With r2SCAN, we obtain for Al3BAs3Sb (space group Amm2, #38) (-1% uniaxial strain along [001]) a volume of 21.8 Å³/atom. Calculations on Ni6Mn5Fe (space group C2/m) with MACE-MPA-0 (machine-learned potential) yield a volume of 11.7 Å³/atom. Calculations on Fe2Co3 (space group R-3m, #166) with EAM (force field) yield a volume of 11.3 Å³/atom. Calculations on CaAuGa6 (space group P4/mmm, #123) (-3% biaxial strain in the (001) plane) with PBEsol yield a volume of 19.2 Å³/atom. Calculations on Mg2PbZn2Te5 (space group R3m, #160) with PET-MAD-S 1.6 (machine-learned potential) yield a volume of 33.8 Å³/atom. Calculations on In6Al2N3As5 (space group R3m, #160) with PET-OMat-S (machine-learned potential) yield a volume of 22.5 Å³/atom. With B1WC, we obtain for Cs2MgSnTe4 (space group I-42m) a volume of 37.7 Å³/atom. Calculations on Co2RuAl4 (space group R3m, #160) with r2SCAN+rVV10 yield a volume of 13.5 Å³/atom. With PBEsol, we obtain for TaWMo4CuIr (space group Pmm2) a volume of 15.1 Å³/atom. Calculations on beta-TeO2 (space group Pbca) (+1.6% uniaxial strain along [001]) with PET-OMat-S+D3(BJ) (machine-learned potential) yield a volume of 15.3 Å³/atom. Experiment gives unstrained TeO2 (Pbca) a volume of 15.36 Å³/atom (diffraction). With r2SCAN, we obtain for AuCu2GeTe4 (space group I-42m, #121) a volume of 27.4 Å³/atom. Calculations on Cu2SbSn (space group Cmmm, #65) with PBEsol yield a volume of 18.3 Å³/atom.